Computed values

| Compound | Space group | System | Theory | Remark | Work function [eV] | experimental value |
|---|---|---|---|---|---|---|
| Ta$_2$MoS$_5$Se | - | two-dimensional (2D) nanosheet | r2SCAN meta-GGA | doubtful | 6.00 | - |
| Sn$_2$HgBi$_2$ | No. 2 | (001) slab, 23.0 Å slab | HSE06 hybrid DFT | - | 4.17 | - |
| Ti$_4$Co$_5$Ag | No. 123 | (110) slab, 8.4 Å slab | r2SCAN meta-GGA | - | 4.35 | - |
| Au$_5$Ag$_2$ | No. 15 | (001) slab, 11.2 Å slab | rev-vdW-DF2 | - | 5.08 | - |
| Pt2AgZn2 | P4/mbm | (101) surface, 10.5 Å film | rev-vdW-DF2 | - | 4.75 | - |
| LaScNiS$_3$ | No. 11 | (010) slab, 9.3 Å slab | DFT (PBEsol) | - | 4.19 | - |
| SrIrCoB$_2$ | No. 119 | (100) slab, 3.7 Å slab | BEEF-vdW | doubtful | 4.80 | - |
| PdAg$_3$ | No. 59 | (100) slab, 9.3 Å slab | HSE06 hybrid DFT | - | 4.47 | - |
| MgPSe$_3$ | - | Si$_{P}$ in a sheet, 12.5% Si substitution | DFT (PBEsol) | doubtful | 6.13 | - |
| ScIn$_2$GaN$_4$ | No. 12 | (010) slab, 4.8 Å slab | AM05 | doubtful | 4.06 | - |
| MgSc$_2$B$_6$ | No. 191 | (10-10) slab, 4.7 Å slab | WC | - | 3.84 | - |
| rutile-type molybdenum dioxide | - | (110) slab, 6.9 Å slab | HISS | - | 6.24 | MoO2 (P21/c): work function = 5.9 eV (photoemission spectroscopy) |
| Au$_3$Sn$_2$Ge$_2$ | No. 12 | (110) slab, 11.3 Å slab | HSE06 hybrid DFT | - | 4.43 | - |
| ZnInF$_6$ | No. 148 | (11-20) slab, 7.9 Å slab | r2SCAN+rVV10+SOC | - | 10.23 | - |
| LaScAl2 | P4/mmm | (110) surface, 12.5 Å film | BLYP | - | 2.93 | - |
| MgPdGa | No. 107 | (100) slab, 8.1 Å slab | DFT (PBEsol) | - | 3.88 | - |
| Y$_2$Pd$_2$In | - | (100)-cut slab, approx. thickness 8 Å, Cu instead of the outermost Pd | vdW-DF2 | - | 3.68 | - |
| RhAl$_3$ | No. 194 | (11-20) slab, 6.4 Å slab | HSE06 hybrid DFT | doubtful | 4.56 | - |
| TaSn$_3$S$_8$ | No. 12 | two-dimensional (2D) nanosheet, 1L | HSE06+D3(BJ) | - | 5.55 | - |
| FeSb$_2$O$_6$ | No. 136 | (100) slab, 9.4 Å slab | DFT-LDA | - | 6.07 | - |
| Zr4N | Cmce | (110) surface, 8.4 Å film | r2SCAN+rVV10 | - | 3.14 | - |
| InSn | P-6m2 | (11-20) surface, 4.9 Å film | optPBE-vdW | doubtful: the cells may differ in a second way, such as a distortion that only some of them made, so their differences needn't come from the stated change | 4.06 | - |
| Ti$_2$V$_3$Si$_4$ | No. 14 | (010) slab, 6.4 Å slab | HSE06 hybrid DFT | - | 3.84 | - |
| Rb$_2$NaP | No. 194 | (10-10) slab, 18.2 Å slab | BLYP | - | 1.09 | - |
| In$_6$GaSn$_2$ | No. 12 | (100) slab, 12.4 Å slab | DFT (PBEsol) | - | 4.11 | - |
| indium(I) selenide | No. 63 | (001) slab, 12.0 Å slab | SOGGA | - | 4.06 | - |
| Cu3In | I4/mmm | (100) surface, 5.7 Å film | DFT (PBEsol) | - | 4.40 | - |
| titanium trialuminide | - | (111)-cut slab, approx. thickness 11 Å, Ir instead of the outermost Al | BEEF-vdW | - | 4.54 | - |
| Co$_2$Pt$_2$Ni$_3$ | No. 12 | (100) slab, 12.0 Å slab | BEEF-vdW | - | 4.86 | - |
| MnFe$_2$CoNi$_2$ | No. 123 | (110) slab, 5.2 Å slab | DFT-LDA | - | 4.70 | - |
| tantalum diselenide | No. 166 | two-dimensional (2D) nanosheet, 1L | vdW-DF2 | - | 5.05 | TaSe2 (P63/mmc): work function = 5.5 eV (film, 4 layers, in-situ ultraviolet photoemission) |
| Pt$_2$Zn$_4$AlSi | No. 187 | (11-20) slab, 10.4 Å slab | r2SCAN+SOC | - | 4.77 | - |